Simulation summary

| formula | symmetry | system | theory | remark | computed smallest direct gap [eV] | experiment |
|---|---|---|---|---|---|---|
| trigonal CdZn2O3 | P3m1 | under biaxial strain of +2.25% in the (10-10) plane | HSE | - | 1.058 | - |
| monoclinic C7H5P | Pc | - | TASK | - | 3.951 | - |
| SrCaFeH6 | F-43m | - | revPBE0 | - | 4.712 | - |
| monoclinic CdBH5 | C2/c | under biaxial strain of -1.5% in the (001) plane | WC | - | 2.245 | - |
| trigonal Ga5Al3Te3Se5 | P3m1 | - | evGW0@r2SCAN | - | 1.750 | - |
| Cs3NaTe4 | Immm | +1.6% uniaxial strain along [001] | GGA-PBEsol | doubtful: the gap is so narrow that the bands may be crossed or inverted | 0.665 | - |
| β-indium monoselenide | P63/mmc | +3.38% shear, axes [11-20] and [1-100] | LDA (VWN) | - | 0.260 | InSe (P63/mmc): band gap 1.34 eV (as the energy of the lowest free exciton, at 17 K, by optical absorption, on a single crystal) |
| LaCN2Cl | P21/m | -3.6% biaxial strain in the (001) plane | vdW-DF | - | 3.681 | - |
| orthorhombic Mg2ZnAs2 | Ibam | - | HSE | doubtful | 0.393 | - |
| trigonal Zn5HgSe3Te3 | P3m1 | - | MN12-SX | - | 1.212 | - |
| monoclinic Ag2HfS2Se | C2/m | -2% strain applied along the [010] axis | GGA-PBEsol | - | 0.914 | - |
| SrAg2S2 | I4/mmm | - | HSE | - | 1.712 | - |
| Ba3SrTaNbO9 | P3m1 | +1% biaxial strain in the (0001) plane | GW (G₀W₀@HSE06) | - | 5.336 | - |
| tetragonal Li2MgSiS4 | I-4 | under biaxial strain of -1% in the (001) plane | B1WC | - | 4.695 | - |
| monoclinic Al2Ti2O7 | C2/c | - | HSE12 | - | 5.966 | - |
| antifluorite rubidium monoxide | - | P = 0.5 GPa | GW (G₀W₀@HSE06) | - | 4.046 | - |
| CdSn2O2Cl2 | C2/m | - | vdW-DF3-opt2 | - | 2.110 | - |
| 1T-platinum diselenide | P-3m1 | - | mTASK | doubtful: the gap is so narrow that the bands may be crossed or inverted | 0.745 | - |
| Y2TeO6 | I-42m | - | HSE | - | 4.274 | - |
| monoclinic AgGa2S3I | Cm | - | HSE | - | 2.214 | - |
| tetragonal KLiCrO4 | I-4 | (001) plane strained biaxially by +2%, remaining dimensions unchanged | HSE03 | - | 4.372 | - |
| rhombohedral InSbSeTe2 | R3m | - | TASK | - | 0.840 | - |
| monoclinic arsenic dioxide (AsO2) | C2/c | - | GGA-PBEsol | - | 2.136 | - |
| β-Li3PO4 | Pmn21 | -3% uniaxial strain along [100], other dimensions held | GW (G₀W₀@PBEsol) | - | 9.177 | unstrained Li3PO4 (Pnma): optical gap 8.16 eV (single crystal, 293 K, optical absorption edge at K = 100 cm-1) |